First-principles data

PbSn (space group R-3m), -3% uniaxial strain along [1-100], other dimensions held
functional: r2SCAN meta-GGA
mean NN distance: 2.875 Å
min. Sn–1NN distance: 2.825 Å
maximum first-shell Sn–neighbour separation r_max: 2.906 Å

AlPt3 (space group Pm-3m)
functional: HISS
electronic density of states near the Fermi level (within about 0.2 eV): 0.524 states/eV per atom
Fermi velocity averaged over the Fermi surface: 4.677 10⁵ m/s

rhombohedral Sb₂GaP₃ (space group R3), lattice parameters set to In₂GaP₃ values
functional: DFT (PBEsol)
electronic density of states near the Fermi level (within about 0.4 eV): 0.436 states/eV per atom

trigonal Ti₂N₂Se (space group P-3m1)
functional: r2SCAN meta-GGA
V/N: 13 Å3/atom

cubic SrF₂ (space group Fm-3m), relaxed from the fluorite structure
functional: DFT-LDA
V/N: 15 Å3/atom
expt.: volume = 15.54 Å³/atom (diffraction)

rhombohedral Sc₄Ba₃O₉ (space group R-3)
functional: r2SCAN meta-GGA
V/N: 14 Å3/atom

trigonal TiSi₂C₃ (space group P3m1), -2% strain applied along the [0001] axis
functional: DFT-LDA
theoretical min. direct gap: 1.273 eV

BaSi2 (space group P4332), +2% biaxial strain in the (111) plane, other dimensions held
functional: SG4
strain energy: 8.539 meV atom⁻¹
average in-plane stress (σ_xx + σ_yy)/2 (tensile > 0): 2.729 GPa

tetragonal ordered Hf₀.₅Zr₀.₅RuSb (space group P-4m2), +1.2% strain applied along the [110] axis
functional: r2SCAN meta-GGA
lattice constant a: 4.471 Å
c: 6.280 Å
mass per unit volume: 9.466 g/cm³
mean NN distance: 2.729 Å
min. Hf–1NN distance: 2.724 Å
maximum first-shell Hf–neighbour separation r_max: 2.724 Å

tetragonal PbO₂ (space group I4₁/amd)
functional: DFT (PBEsol)
remark: without LO-TO splitting
ω_max(Γ): 603 cm-1
expt.: PbO2 (P42/mnm): highest zone-centre phonon = 653 cm⁻¹ (Raman)

PtAu5 (space group Cmmm), -1.2% biaxial strain in the (100) plane
functional: SevenNet-l3i5 (machine-learned potential)
min. optical phonon freq. at Γ (imag. as negative): 50.38 cm-1

1T-PtS₂ (space group P-3m1), (10-10) biaxial strain, ε = -1.5%
functional: SCAN+rVV10
V/N: 18 Å3/atom
expt.: unstrained PtS2 (P-3m1): volume = 18.26 Å³/atom (diffraction)